1. SrCa(CO₃)₂ (space group P2₁/m): r2SCAN net spin moment 0.00 μB/atom
2. Hf₂ZnB₂ (hafnium zinc boride) (space group P6̄m2): r2SCAN bulk modulus B 149 GPa
3. brannerite-type cadmium metavanadate: r²SCAN+rVV10 density ρ 4.89 g/cm3, energy above the convex hull of competing phases -22 meV per atom, atomisation energy per atom 5.49 eV per atom; vs lab value: density 4280 kg/m³
4. intermetallic LaMgRh (space group Pnma): r2SCAN density ρ 6.52 g/cm3, energy above the convex hull of competing phases -32 meV per atom, atomisation energy per atom 4.31 eV per atom, electronic density of states at the Fermi level N(E_F) 0.50 per eV per atom
5. intermetallic MnFe₆Co₅ (space group Cmmm), (111) surface plane: r2SCAN work function φ 4.10 eV
6. Ca7Pb3O2 (space group Cmmm), (010) surface: r2SCAN (remark: on (010), N next to Ca and Pb, H to Pb) r²SCAN co-adsorption energy of adjacent NH₃ fragments -0.11 eV
7. PbAs₂O₆ (space group P3̄1m): an optimally tuned hybrid (PBE-based) tuned SR EXX fraction 24.8 %, Wannier function spread (tuning orbital) 0.88 Å²
8. n = 3 Ruddlesden–Popper Sr₄Ti₃O₁₀, Na on the Sr site (NaSr): r²SCAN, against HSE06's band edges donor depth below E_c 2.78 eV, deepest defect transition level, from the nearer of the VBM and CBM 0.58 eV, acceptor level above the VBM 0.58 eV
9. nickel orthosilicate spinel, neutral Ni vacancy defect (VNi): r²SCAN+U change in net magnetic moment per vacancy 0.85 μ_B
10. intermetallic ZrAu₃ (space group Pmmn), (011) surface plane: PBEsol work function φ 5.01 eV
11. MgHg₂₄Cd₁₂Se₃₆ (magnesium mercury cadmium selenide) (space group P1), treated as non-magnetic: r²SCAN+rVV10 volume per atom 28.7 Å^3/atom
12. Zr₂₇TiTe₂₆ (zirconium titanium telluride) (space group P6̄m2): r2SCAN volume per atom 24.3 Å^3/atom
13. In₂TeS₄ (space group I4/m), neutral In vacancy defect (VIn), In-rich: r²SCAN+rVV10 formation energy 3.91 eV
14. ScPd (space group Pm-3m): PBEsol net spin moment 0.00 μB/atom
15. LiZrSb (lithium zirconium antimonide) (space group P4/nmm), (112) surface plane: r2SCAN specific surface energy 0.89 J/m²
16. intermetallic MnCo₃ (space group Fm3̄m): r2SCAN bulk modulus B 186 GPa
17. Na2ZnO2 (space group P21/c): r2SCAN E_form -1.54 eV per atom; vs lab value: Na2ZnO2 (phase not stated): formation enthalpy -188 kcal/mol (298 K)
18. Mn₂ZnN (manganese zinc nitride) (space group P2₁/m): r2SCAN net spin moment 0.00 μB/atom
19. NiBe3 (space group I4/mmm): r2SCAN E_form -0.29 eV per atom
20. Y3InO6 (space group R-3): PBE0 theoretical E_gap 5.95 eV; vs lab value: Y1.5In0.5O3 (alloy, Ia-3): band gap 4.7 eV (film, UV-vis transmission)
21. Cd₈Ga₈P₈OS₇ (space group P1): r²SCANh theoretical E_gap 1.97 eV
22. Y₄In₃(BAs₂O₈)(AsO₄)₆ (space group I4̄2m): B3LYP E_form -1.91 eV per atom
23. Mn₃WO₆ (manganese tungsten oxide) (space group R3̄), (011̄2) surface plane: r²SCAN+U specific surface energy 0.92 J/m²
24. Mo₃CoB₃ (molybdenum cobalt boride) (space group Cmcm): r2SCAN density ρ 8.84 g/cm3, energy above the convex hull of competing phases -6 meV per atom, atomisation energy per atom 6.21 eV per atom, electronic density of states at the Fermi level N(E_F) 0.46 per eV per atom
25. CuAu-ordered InAlAs₂, Cd on the Al site (CdAl): the study of a defect (r²SCAN+rVV10, against HSE06's band edges) energy of formation of the defect with the Fermi energy at the gap centre, in the growth limit that favours it 0.14 eV
26. intermetallic TaW₇ (space group Im3̄m), (321) surface plane: r²SCAN+rVV10 specific surface energy 4.20 J/m²
27. lautite (CuAsS): r²SCAN+rVV10 volume per atom 19.0 Å^3/atom; vs lab value: volume 19.37 Å³/atom (diffraction)
28. Ba₃P₄ (barium phosphide) (space group Fdd2): r²SCAN+rVV10 bulk modulus B 40 GPa
29. iron germanide (FeGe) (space group C2/m), (100) surface plane, sites: 1: RPA, on RPBE's structures E_ads(O) from the RPA 0.52 eV
30. Ag2BeSnTe4 (space group I-4): DD-r²SCANH with spin-orbit coupling theoretical E_gap 0.91 eV
31. Ba₂₃Sr₈CaO₃₂ (barium strontium calcium oxide) (space group P4/mmm): r²SCAN0 volume per atom 19.9 Å^3/atom
32. Fe₂CrGe (iron chromium germanide) (space group Fm3̄m), (211) surface plane: r2SCAN specific surface energy 1.88 J/m²